formula & symmetry & case & method & remark & result & experiment \\
\hline
ZrTiO4 (zirconium titanate) & #26 & neutral interstitial Ti, 24-atom cell & r2SCANh & - & calculated largest energy gap near the Fermi level 2.811 eV; calculated electronic gap between occupied and empty levels 0.824 eV; net magnetic moment of the simulation cell (spin only) 2 Bohr magnetons; max. atomic spin moment ms 0.665 Bohr magnetons & undoped ZrTiO4 (alloy, Pbcn): band gap 3.65 eV (diffuse reflectance at room temperature) \\
Si2GeN4 & #1 & - & AM05 & - & calculated largest energy gap near the Fermi level 3.559 eV; calculated electronic gap between occupied and empty levels 3.559 eV & - \\
MgZnO2 & #46 & - & PBE0@PBE & - & calculated largest energy gap near the Fermi level 4.362 eV; calculated electronic gap between occupied and empty levels 4.362 eV & Mg0.5Zn0.5O (alloy): band gap 4.5 eV (film, metastable solid solution) \\
scheelite hafnium germanate & - & - & DFT-PBEsol & - & calculated largest energy gap near the Fermi level 4.077 eV; calculated electronic gap between occupied and empty levels 4.077 eV & - \\
Cd2HgSeTe2 & #156 & Bi substituting for Se, 1 in 4 & hybrid DFT (HSE06) & doubtful: the moment doesn't fit the electron count, so bands are partly filled on this k-mesh & calculated largest energy gap near the Fermi level 0.377 eV; calculated electronic gap between occupied and empty levels 0.000 eV; net magnetic moment of the simulation cell (spin only) 0.503 Bohr magnetons; max. atomic spin moment ms 0.140 Bohr magnetons & - \\
Li2NbBiO6 & R3 & neutral Li vacancy (site 2 of 2), 40-atom cell & DFT-PBEsol & - & calculated largest energy gap near the Fermi level 1.441 eV; calculated electronic gap between occupied and empty levels 0.000 eV & - \\
LiOH (lithium hydroxide) & #129 & - & r2SCAN+D4 & - & calculated largest energy gap near the Fermi level 4.935 eV; calculated electronic gap between occupied and empty levels 4.935 eV & - \\
MgCd3O4 & Amm2 & Sb substituting for Mg, 1 in 4 & DFT (r2SCAN) & - & calculated largest energy gap near the Fermi level 1.068 eV; calculated electronic gap between occupied and empty levels 0.000 eV & - \\